Computed values

With PBE, we obtain for Nb2SiN (P4/mmm, tetragonal) a formation energy of -0.2 eV atom⁻¹.

Calculations on C (Fd-3m, cubic) with CHGNet 0.3.0 (machine-learned potential) yield a V/N of 6 Å3/atom. Measurements on it find a volume of 5.67 Å³/atom (diffraction).

With PBE, we obtain for PrNi2Pb2 (P4/nmm, tetragonal) a V/N of 22 Å3/atom.

Calculations on PbGe4Se2Te3 (I4mm, tetragonal) with HSE06 yield a theoretical minimum direct band gap of 0.339 eV.

With r2SCAN+rVV10, we obtain for GeInGa3Te7 (P3m1) a theoretical electronic band gap of 0.0 eV.

With PET-MAD-S 1.6+D3(BJ) (machine-learned potential), we obtain for ordered Sc0.5In0.5N (Cm, monoclinic) a bulk elastic modulus of 200 GPa.

Calculations on AuCu5Sn4Bi2 (Cm) with r2SCAN yield a density of states within about 0.4 eV of the Fermi energy of 0.363 states/eV per atom.

With WC, we obtain for HfNb2CN2 (P-3m1, trigonal) a density of states within about 0.2 eV of the Fermi energy of 0.361 states/eV per atom.

Calculations on Cu2PI (P-6m2) (at 1.5 GPa) with PBE+D3(BJ) yield a V/N of 21 Å3/atom.

With HSE06@PBE, we obtain for K4SbTaO6 (P3, trigonal) (uniaxial strain ∥ [0001]: -4.5%) a theoretical minimum direct band gap of 4.495 eV.

With PBEsol, we obtain for MgNbC2 (P4/mmm) a min. optical phonon freq. at Γ (imag. as negative) of 82.01 cm^-1.

With PBEsol, we obtain for La2Co3 (Cmce) a first-shell La bond distance (max.) of 3.597 Å.

With PBEsol, we obtain for ordered Mg0.5Zn0.5O (Cm, monoclinic) a theoretical electronic band gap of 1.8 eV. Measurements on Mg0.5Zn0.5O (alloy, P63mc) find a band gap of 4.5 eV (film).

Calculations on ordered In0.25Ga0.75Sb (Amm2, orthorhombic) with PET-OMat-S (machine-learned potential) yield a V/N of 32 Å3/atom.

Calculations on GaAl2InO6 (Cm) with GW (G₀W₀@PBEsol) yield a theoretical electronic band gap of 4.0 eV.

With r2SCAN, we obtain for HfO2 (P3_221, trigonal) a calculated density of 4.793 g/cc, an average nearest-neighbor distance ⟨d_NN⟩ of 1.937 Å, an a-axis lattice constant of 6.127 Å, a lattice constant c of 6.729 Å and a d_min(Hf–any atom) of 1.937 Å. Measurements on HfO2 (phase not stated) find a density of 10.2 g/cm³.

Calculations on MgCdZn2O4 (Amm2) with PBEsol yield a min. optical phonon freq. at Γ (imag. as negative) of 40.98 cm^-1.

Calculations on Na4Ag4Se2TeS (I4mm, tetragonal) (uniaxial strain ∥ [100]: +1.6%) with LDA (remark: doubtful: the gap is so narrow that the bands may be crossed or inverted) yield a theoretical minimum direct band gap of 0.060 eV.

With MACE-MPA-0 (machine-learned potential), we obtain for GaAs (R-3m) a min. optical phonon freq. at Γ (imag. as negative) of 52.85 cm^-1.

Calculations on Au3In3N2As2 (P4mm, tetragonal) with PBE yield a density of states within about 0.2 eV of the Fermi energy of 0.407 states/eV per atom.

With PET-OMat-S (machine-learned potential), we obtain for ThCo3 (R-3m, rhombohedral) a V/N of 15 Å3/atom.

Calculations on CrAlF5 (Immm, orthorhombic) with RPBE (remark: doubtful: it includes the strain energy of another functional's geometry) yield a formation energy of -2.9 eV atom⁻¹.

With Stillinger-Weber (force field), we obtain for ordered HgS0.5Te0.5 (P-4m2, tetragonal) (constrained to the Cd2STe lattice) a bulk elastic modulus of 51 GPa.

With r2SCAN, we obtain for Hf3Ti2NbN6 (Amm2, orthorhombic) (uniaxial strain ∥ [100]: +3%) a density of states within about 0.4 eV of the Fermi energy of 0.375 states/eV per atom.

Calculations on rock-salt PbTe (Fm-3m, cubic) with PBE0 yield a theoretical minimum direct band gap of 1.701 eV. In the lab, it shows a smallest direct gap of 0.32 eV (rocksalt, 300 K).

With PET-OMat-S (machine-learned potential), we obtain for ScFeGe (P-62m) (+1% biaxial strain in the (10-10) plane) a V/N of 16 Å3/atom.

Calculations on EuIn2SiGe (I4mm, tetragonal) with SevenNet-0 (machine-learned potential) (remark: without LO-TO splitting) yield a highest optical phonon frequency at Γ of 266 cm^-1.

Calculations on Pt3SSe5 (P3m1) with rev-vdW-DF2 yield a density of states within about 0.2 eV of the Fermi energy of 0.167 states/eV per atom.

Calculations on CoNiZnSn (P4mm, tetragonal) (+1.2% equibiaxial strain in (001)) with PET-OMat-S (machine-learned potential) yield a V/N of 14 Å3/atom.

With PET-OMat-S (machine-learned potential), we obtain for AgAu2In3 (P3m1) (remark: doubtful: it relaxed to a cell whose proportions differ from the given one's by over 8%) a min. optical phonon freq. at Γ (imag. as negative) of 24.29 cm^-1.

Calculations on paraelectric LiNbO3 (uniaxial strain ∥ [1-100]: +2%) with PBEsol (remark: doubtful) yield a directional harmonic mean hole mass ⟨1/m_h*⟩⁻¹ of 1.813 m0.

With rev-vdW-DF2, we obtain for PbSn3O4 (Cm, monoclinic) (pressure: 1 GPa) an electron band mass of 0.28 m0.